Computed values

When the (100) surface of GaAlO3 (Pmn21) (6.1 Å film) is calculated with PBE+D3(BJ) (remark: doubtful: the cells may differ in a second way, such as a distortion that only some of them made, so their differences needn't come from the stated change), the conduction band minimum below the vacuum level is 4.12 eV.
When V_{Ga}× (site 2 of 2) in InAlGa₂O₆ (Cm) (periodic cell with 30 atoms) is calculated with GGA-PBEsol, the net μ_spin per cell is 3 Bohr magnetons and the largest on-site spin moment is 0.546 Bohr magnetons.
When the Na3As-type Rb₃As (0001) surface (P6₃/mmc) (slab thickness = 16.3 Å) is calculated with r²SCAN, the theoretical smallest direct gap is 0.445 eV.
When SnSi₃C₄ (Amm2) is calculated with GFN1-xTB (tight binding), the theoretical E_g is 1.59 eV.
We ran vdW-DF-C09 on the MgMnGe (100) surface (P4/nmm) (slab thickness = 3.9 Å) (remark: doubtful: it includes the strain energy of another functional's geometry) and found that its surface energy γ is 1.65 J/m².
When Inᵢ× in InAl₂Sb₃ (P3m1) (periodic cell with 36 atoms) is calculated with GGA-PBEsol, the theoretical largest eigenvalue gap in the neighborhood of the Fermi level is 0.401 eV and the theoretical energy separation between the highest filled and lowest empty states is 0.000 eV.
When HfScSiGe (Pmn2₁) is calculated with r²SCAN, the theoretical E_g is 0.00 eV.
When TiCo₆Si₆ (P6/mmm) is calculated with GGA-PBE, the D(E) averaged from about 0.4 eV below to about 0.4 eV above E_F is 0.678 states/eV per atom.
We ran PBE0@PBE on a neutral I-on-Bi antisite in demicheleite-(I) (BiSI) (Pnma) (24-atom cell) and found that its theoretical largest eigenvalue gap in the neighborhood of the Fermi level is 2.460 eV and its theoretical energy separation between the highest filled and lowest empty states is 2.460 eV. In experiments on undoped BiSI (Pnma), the band gap is 1.5 eV (powder, room-temperature diffuse reflectance).
When Al_{Sn} (site 1 of 2) in MgCdSn₂O₆ (R3) (site fraction 1/8) is calculated with r²SCAN, the net μ_spin per cell is 1 Bohr magnetons and the largest on-site spin moment is 0.112 Bohr magnetons.
We ran PBE+D3(BJ) on CuNi₃I₈ (C2/m) and found that its ΔE_f is -0.40 eV atom⁻¹.
We ran GGA-PBE on Mo₅As₄ (I4/m) and found that its theoretical E_g is 0.00 eV.
When the (11-20) surface of In4AlAs5 (R3m) (8.6 Å film) is calculated with RPBE, the conduction band minimum below the vacuum level is 3.68 eV.
We ran GGA-PBEsol on the (11-20) surface of Si3Ge2Sn (P3m1) (8.1 Å film, hydrogen-capped) and found that its conduction band minimum below the vacuum level is 3.47 eV.
We ran GGA-PBE on MgZnRh4O8 (F-43m) (remark: doubtful) and found that its ε(0) is 11.9.
When Sc substituting for Ti in HfTiS4 (P-3m1) (1 in 4) is calculated with GGA-PBEsol (remark: doubtful: it includes the strain energy of another functional's geometry), the substitutional energy is -0.40 eV.
We ran GGA-PBE on V_{Zn}× (next to 3 S and 1 Se) in Zn₃SSeTe (P3m1) (36-atom supercell, referenced to the pure elements) and found that its ΔE_f is 3.10 eV.
When the (010) surface of CoNiCuSn (P21/m) (8.6 Å film) is calculated with MACE-MPA-0 (machine-learned potential), the surface energy γ is 1.15 J/m².
When the (010) surface of In3GaP4 (Cm) (6.1 Å film) is calculated with HSE06@PBE, the theoretical E_g is 1.84 eV. Measurements on In0.75Ga0.25P (P63mc) find a band gap of 1.6 eV (nanostructure, 10 K, photoluminescence assigned to band-to-band emission).
When the (110) surface of Mo2CoNi (Pmmm) (8.6 Å film) is calculated with LDA, the D(E) averaged from about 0.2 eV below to about 0.2 eV above E_F is 0.956 states/eV per atom.
When MgZnO₂ (P3m1) is calculated with GGA-PBEsol, the theoretical largest eigenvalue gap in the neighborhood of the Fermi level is 1.512 eV and the theoretical energy separation between the highest filled and lowest empty states is 1.512 eV. When Mg0.5Zn0.5O (alloy) is measured, the band gap is 4.5 eV (film).
When the (11-20) surface of Au3AgIn (P3m1) (6.9 Å film) is calculated with r²SCAN, the workfunction is 4.59 eV.
When the rock-salt NaF (001) surface (Fm-3m) (slab thickness = 4.7 Å) is calculated with HSE06@PBE, the theoretical smallest direct gap is 7.540 eV. Experimentally, bulk NaF (Fm-3m) has a band gap of 11.5 eV (approximate value).
We ran GGA-PBE on the Ni₂CuSn (100) surface (Ama2) (slab thickness = 8.5 Å) and found that its D(E) averaged from about 0.2 eV below to about 0.2 eV above E_F is 0.746 states/eV per atom.